Calculated properties

(11-20) hexagonal ordered Ta0.5Nb0.5N surface (P-6m2), 4.4 Å slab
functional: r2SCAN meta-GGA
work function φ: 4.14 eV

(10-11) trigonal CdCo2F6 surface (P-31m), 13.2 Å slab
functional: MACE-MPA-0 (machine-learned potential)
specific surface energy: 0.38 J/m²

orthorhombic Li2O (dilithium oxide) (Pnma), (010) surface plane, 7.7 Å slab
functional: optB88-vdW
theoretical energy band gap: 2.44 eV
lab value: bulk Li2O (Fm-3m): band gap 8.0 eV

Zn7S4Se3 (Cm), neutral S vacancy (site 1 of 4), 28-atom cell, from the pure elements
functional: DFT (PBEsol)
E_f: 3.67 eV